First-principles data

Crystal	Space group	System	Functional	Theoretical E_g [eV]	experimental value
TiZn₂	P3̄m1, no. 164	at the lattice parameters of ScZn₂	HSE06	0.00	-
FeTaO₄	I4̄m2, no. 119	under biaxial strain of -3.6% in the (001) plane	HSE06	3.37	-
ordered InP₀.₆As₀.₄	C2, no. 5	-	r2SCAN+SOC	0.59	InP0.6As0.4 (alloy, F-43m): band gap = 0.93 eV (film, 4 K, photoluminescence)
LuSc3S4F4	I4mm	-	HSE06	1.74	-
InAuSb₂	Pmm2, no. 25	-	HSE06	0.00	-
In5N4P	R3m	-0.75% uniaxial strain along [0001]	optB88-vdW	0.00	-
RuZn2Ge	P63/mmc	-	HSE06	0.00	-
ZrSn₂	I4/mcm, no. 140	-	PBEsol	0.00	-
Cd2SeTe	I-42d	at 2 GPa	WC	0.58	-
BaAgAuTe₂	Cmme, no. 67	-	HSE06	1.22	-
ordered RuAl₁.₇₅In₁.₂₅	Cm, no. 8	-	optB88-vdW	0.00	-
MgZn₂Se₃	P3m1, no. 156	-	BEEF-vdW	1.42	-
NbNi	P4/mmm	on the lattice of NbPt	AM05+SOC	0.00	-
PdAuCuSn₂	P3m1, no. 156	-	BLYP	0.00	-
Sb2ScAlO6	R3m	+1.5% shear strain between [1-100] and [0001]	revPBE0	5.15	-
Ba₂Cu₂HfSe₅	C2/m, no. 12	-	HISS	1.17	-
K₃Ta₂BiO₉	P3̄m1, no. 164	-	GW (G₀W₀@HSE06)	3.68	-
MoIr₅	P2/m, no. 10	-	r²SCAN	0.00	-
Mg₂Y₆Ga₃Si	I4mm, no. 107	under biaxial strain of -0.8% in the (001) plane	HISS	0.00	-
Nb₂CSb	P6₃/mmc, no. 194	at the lattice parameters of Hf₂CSb	HISS	0.00	-
CaMg₃H₄N₄	P2, no. 3	-	HSE06	3.51	-
ordered Sn₀.₅Si₀.₅S₂	I4̄, no. 82	-	DD-RSH-CAM	3.91	-
AgSn₃	P4/mmm, no. 123	-	HSEsol+SOC	0.00	-
phi-AgIn₂	I4/mcm, no. 140	P = 1 GPa	HISS	0.00	AgIn2 (C16, I4/mcm) at ambient pressure: band gap = 0 eV (a metal, no gap)
MgAg₂SnSe₄	P4̄2m, no. 111	-	HSE06	0.98	-
BaIn₂Ga₂	I4/mmm, no. 139	under biaxial strain of +2.4% in the (110) plane	OFR2	0.00	-
1T-HfS₂	P3̄m1, no. 164	P = 1 GPa	DD-PBE0	1.52	HfS2 (P-3m1) at ambient pressure: band gap = 1.96 eV (indirect)
Mg₃GeTe₄	I4̄2m, no. 121	-	WC	0.99	-
Cs₂ZnSnCl₆	Fm3̄m, no. 225	-	PBEsol	1.64	-
ordered Ba₀.₅Sr₀.₅Te	R3̄m, no. 166	+3% [112̄0] uniaxial strain	HSE06	2.29	-
CoIr₃Ni	Cm, no. 8	-	HSE06	0.00	-
TaTiSi	Cmcm	-	HSE06	0.00	-